Calculated properties

We ran rev-vdW-DF2 on the TiSi2-type Ge₂Ti(100) surface (5.0 Å slab) and found that its work function is 4.21 eV.
We ran GGA-PBEsol on GeO₈Si₂Sn in P3 (remark: doubtful: it includes the strain energy of another functional's geometry) and found that its formation energy is -2.10 eV per atom.
We ran GGA-PBEsol on ordered ZrSi₀.₅Ge₀.₅ in Pmn2₁ and found that its lattice constant a is 3.828 Å, its lattice constant b is 6.987 Å, its lattice constant c is 5.320 Å, its density is 6.609 g/cm³, its mean distance to the nearest neighbour is 2.632 Å and its shortest distance between two atoms is 2.544 Å.
We ran MACE-MPA-0 (machine-learned potential) on Hf substituting for Zr in ZrTi2N3 in P-3m1 (1 in 4) and found that its substitution energy is -0.30 eV.
When a two-dimensional (2D) nanosheet of ReS₃SeV is calculated with HSE06 hybrid DFT (remark: doubtful: it includes the strain energy of another functional's geometry), the energy of mixing from VReS4 and VReSe4 as such sheets is 3.408 meV/atom.
When ordered Hf₀.₂₅Ti₀.₇₅O₂ in I-42m is calculated with PBE+U, the calculated band gap is 2.85 eV.
Experimentally, AlN (F-43m) has a smallest direct gap of 5.93 eV (film, spectroscopic ellipsometry). When the AlN(110) surface in F-43m (7.7 Å slab) is calculated with HSE06@PBE, the calculated smallest direct gap is 4.041 eV.
When Cd substituting for Ga in GaAlAsBi in R3m (1 in 7) is calculated with DFT-LDA, the density of states within about 0.4 eV of the Fermi level is 0.116 states/eV per atom.
Experimentally, the (110) surface of AsIn (F-43m) has a surface energy of 0.43 J/m² (single crystal, (110) face, indentation). We ran GGA-PBE on the zinc-blende AsIn(110) surface in F-43m (8.8 Å slab) and found that its surface energy is 0.44 J/m².
We ran GGA-PBE on ordered Mg₀.₂Hg₀.₈Te in I-4m2 (remark: doubtful: so small a gap may close between the k-points) and found that its calculated band gap is 0.06 eV.
We ran GGA-PBEsol on the neutral vacancy in β-tin Si in I4₁/amd (calculated in a cell of 32 atoms) and found that its mean outward shift of the defect site's first shell of neighbours is 0.042 Å and its largest shift of a host atom is 0.112 Å.
We ran WC on SiTi in Cmmm and found that its density of states within about 0.2 eV of the Fermi level is 0.599 states/eV per atom.
We ran GGA-PBEsol on a substitutional Ti impurity at the W site in tetragonal Si₂W in I4/mmm (+2% biaxial strain in the (001) plane, 1/9 doping) and found that its lattice constant a is 3.266 Å, its lattice constant c is 7.793 Å, its mean distance from the doped site to its 10 nearest neighbours is 2.636 Å and its change in volume per atom is 0.311 %.
We ran GGA-PBEsol on Ga substituting for Pt in NiAs-type PtSn in P63/mmc (1 in 16) and found that its density of states within about 0.4 eV of the Fermi level is 0.399 states/eV per atom.
We ran GGA-PBE on Ag₃CdMg₂ in P-3m1 and found that its density of states within about 0.4 eV of the Fermi level is 0.277 states/eV per atom, its highest zone-centre vibration of the computed cell is 217.4 cm⁻¹, its Drude plasma energy (mean over directions) is 7.739 eV, its Drude plasma energy (in the basal plane) is 7.806 eV, its Drude plasma energy (along c) is 7.603 eV and its resistivity times mean free path, ρλ (mean over directions) is 10.37 10⁻¹⁶ Ω m².
When the BiInIr(110) surface in F-43m (4.6 Å slab) is calculated with DFT-LDA, the work function is 4.56 eV.